First-principles data

At the HSE06@PBE level, trigonal W<sub>2</sub>MoO<sub>9</sub> in P-3m1 (-1.6% [0001] uniaxial strain) shows a computed VBM–CBM gap of 1.9 eV.
According to B3PW91, tetragonal InAlPSb in P-4m2 (-1% [100] uniaxial strain) has a computed VBM–CBM gap of 1.2 eV.
According to DFT (PBE), CsBiO2 in C2/c (on the lattice of RbBiO2) has a computed VBM–CBM gap of 2.2 eV.
According to HSEsol, MgCd2Se3 in Cmc21 (on the lattice of MgCd2S3) has a computed VBM–CBM gap of 2.5 eV.
According to optB88-vdW, monoclinic CdZnCl<sub>4</sub> in C2/m has a computed VBM–CBM gap of 3.7 eV.
According to DFT (PBE), monoclinic gallium(III) selenide (under biaxial strain of -1.5% in the (100) plane, other dimensions fixed) has a computed VBM–CBM gap of 1.0 eV. Experiment gives unstrained Ga2Se3 (Cc) a band gap of 2.28 eV (optical absorption edge).
At the HSE06@PBE level, orthorhombic tungsten trioxide in Cmcm ((010) biaxial strain, ε = +2.4%) shows a computed VBM–CBM gap of 2.7 eV. Experiment gives unstrained WO3 (phase not stated) a band gap of 2.7 eV (indirect, approximate).
According to LAK, monoclinic ZrNb<sub>2</sub>MoN<sub>4</sub> in Cm ((100) biaxial strain, ε = +3%) has a computed VBM–CBM gap of 0.0 eV.